PBEsol+DMFT gives PtNiSi [P42/mmc] a computed Eg of 0.0 eV. In experiments on PtNiSi (P-62m), the band gap is 0 eV (metallic, no gap). DFT-LDA predicts that BaCa3Se4 [P4/mmm] (at 6 GPa) has a volume of 25 Å³/atom. SevenNet-l3i5 (machine-learned potential) gives VTi3C2Si2 [Pmm2] an E_f of -0.4 eV atom⁻¹. GGA-PBEsol predicts that InAl2 [C2/m] has a density of 4.810 g/cm^3, a mean nearest-neighbor separation of 2.874 Å, a length of lattice vector a of 4.284 Å, a b of 4.258 Å, a unit-cell edge length c of 6.643 Å and a β (conventional cell) of 105.9 °.